rhombohedral CdSb2S4 [R-3m]; HSE06+D3; calculated minimum direct band gap: 1.270 eV; hole conductivity effective mass (directional harmonic mean): 1.099 m0
orthorhombic YScO3 [Pnma], -2% uniaxial strain along [001]; evGW0@r2SCAN; calculated minimum direct band gap: 7.318 eV; 50th-percentile optical transition energy: 11.31 eV
rhombohedral Ir3Te4 [R-3m]; r2SCAN+rVV10; formation energy per atom: -0.1 eV atom⁻¹
BiVO4 [Cmcm]; SCAN; 50th-percentile optical transition energy: 6.229 eV
tetragonal Cs2NaSbClF5 [I4mm]; DFT-PBEsol; volume: 21 A^3/atom
tetragonal Ti2CoAl5 [P4/mmm], at 4.5 GPa; DFT (LDA) (remark: doubtful: the smearing may have much effect on the result); maximum site-projected spin moment: 0.000 Bohr magnetons
orthorhombic Zr2WGe6 [C222]; PET-OMat-S (machine-learned potential); bulk modulus K: 125 GPa
rhombohedral LuCo [R-3m]; MS-PBEl; N(E) within ~0.2 eV of E_F: 0.971 states/eV per atom; Fermi-surface average of v_F: 3.629 10⁵ m/s; spin polarisation near the Fermi level: -39.55 %; maximum site-projected spin moment: 1.435 Bohr magnetons; energy relative to the Cmcm phase: 373.6 meV/atom
orthorhombic Ag2AuCu5 [Amm2]; EAM (force field) (remark: without LO-TO splitting); ω_max(Γ): 217 cm⁻¹
monoclinic Pd3Zn8 [C2/m]; DFT-PBEsol; volumetric mass density: 9.286 g/cm^3; average distance from each atom to its closest neighbor: 2.617 Å; lattice parameter a: 8.799 Å; cell parameter along the b axis: 3.644 Å; c-axis lattice parameter: 9.659 Å; β (conventional cell): 103.4 degrees
triclinic C14H10Cl4FeO2S7 [P-1]; r2SCAN+D3(BJ); volume: 14 A^3/atom; vs expt.: volume = 14.71 Å³/atom (296 K, diffraction)
tetragonal PdRuSi2 [P4mm]; DFT-PBEsol (remark: without LO-TO splitting); ω_max(Γ): 376 cm⁻¹
Nb4Ag [Fmmm]; DFT-r2SCAN; N(E) within ~0.2 eV of E_F: 0.868 states/eV per atom
tetragonal Sc5Ru4Ga [P4/mmm]; DFT-r2SCAN; volumetric mass density: 6.872 g/cm^3; average distance from each atom to its closest neighbor: 2.755 Å; lattice parameter a: 3.236 Å; c-axis lattice parameter: 16.12 Å; mean bond length between the Ru site and its 8 nearest neighbours: 2.774 Å
ZnPo [Fm-3m]; DFT-PBEsol; polycrystalline longitudinal sound velocity: 3.019 km/s; transverse sound velocity v_t of the polycrystalline aggregate: 1.460 km/s; elastic-constant Debye temperature T_D: 167.3 K
orthorhombic MoO3 [Cmcm], +1.6% biaxial strain in the (100) plane; r2SCAN+rVV10; volume: 13 A^3/atom; vs expt.: unstrained MoO3 (Pnma): volume = 12.68 Å³/atom (293 K, diffraction)
trigonal NaAgBaCrV2O8 [P3m1]; DFT-r2SCAN; formation energy per atom: -2.4 eV atom⁻¹
trigonal RhC6N6H3 [P-31m]; PET-OMat-S (machine-learned potential); lowest Γ-point phonon frequency excluding acoustic modes (imaginary reported as negative): -724.0 cm⁻¹
antiperovskite Ti3AlN; DFT-HSE06; calculated bandgap energy: 0.0 eV
tetragonal TaMnPd6 [P4/mmm], at 10 GPa; HSE12; stiffness matrix element C13: 181.5 GPa; stiffness matrix element C33: 322.6 GPa; stiffness matrix element C44: 131.9 GPa; maximum site-projected spin moment: 4.543 Bohr magnetons; Poisson's ratio from the Hill-averaged bulk and shear moduli: 0.302; polycrystalline longitudinal sound velocity: 5.436 km/s
orthorhombic SrLi2Pt [Cmcm]; DFT-r2SCAN; formation energy per atom: -0.5 eV atom⁻¹
orthorhombic Sc4S2SeTe3 [Imm2]; BEEF-vdW; N(E) within ~0.2 eV of E_F: 0.506 states/eV per atom
orthorhombic Ta4Ru2CoCu [Amm2]; DFT-r2SCAN; N(E) within ~0.2 eV of E_F: 0.566 states/eV per atom; spin polarisation near the Fermi level: 14.25 %; maximum site-projected spin moment: 1.709 Bohr magnetons
face-centered cubic Ar; r2SCAN+rVV10; volume: 34 A^3/atom
CaSnO3 [R-3], -4.5% biaxial strain in the (0001) plane, other dimensions held; TASK; calculated bandgap energy: 5.8 eV; vs expt.: unstrained CaSnO3 (R-3): band gap = 4.4 eV (powder, optical absorption)
Y2S3 [P21/m]; DFT-HSE06; calculated bandgap energy: 2.5 eV; vs expt.: Y2S3 (monoclinic, P21/m): band gap = 2.58 eV
EuGe2-type BaSi2, -3% uniaxial strain along [1-100]; LAK; N(E) within ~0.2 eV of E_F: 0.243 states/eV per atom; Fermi-surface average of v_F: 5.774 10⁵ m/s
tetragonal Sr4BaS5 [I4/mmm]; DFT-PBEsol; lowest Γ-point phonon frequency excluding acoustic modes (imaginary reported as negative): 45.41 cm⁻¹; mean high-frequency relative permittivity: 4.899; zero-frequency electronic refractive index (directional average): 2.213; birefringence Δn (n_e − n_o): -0.001
rhombohedral ZnTe [R3m]; optB88-vdW; elastic-constant Debye temperature T_D: 214.8 K; vs expt.: ZnTe (F-43m): Debye temperature = 225.3 K (from elastic constants, ultrasonic elastic constants at low temperature)
PtPdV6Si4 [Pm], -3% uniaxial strain along [010], other dimensions held; DFT-r2SCAN; average distance from each atom to its closest neighbor: 2.450 Å; shortest Pd–X distance (X in the first shell): 2.483 Å; maximum distance from Pd to its first-shell neighbors: 2.977 Å
monoclinic W4Se5Te3 [Cm], +3.6% uniaxial strain along [010]; PET-OMat-S+D3(BJ) (machine-learned potential); strain-induced change in total energy: 11.97 meV/atom; stress along the uniaxial loading direction (positive for tension): 4.702 GPa
trigonal SiSe2 [P-3m1], +2.25% biaxial strain in the (0001) plane, other dimensions held; r2SCAN+rVV10; calculated bandgap energy: 0.8 eV; vs expt.: unstrained SiSe2 (phase not stated): band gap = 2.4 eV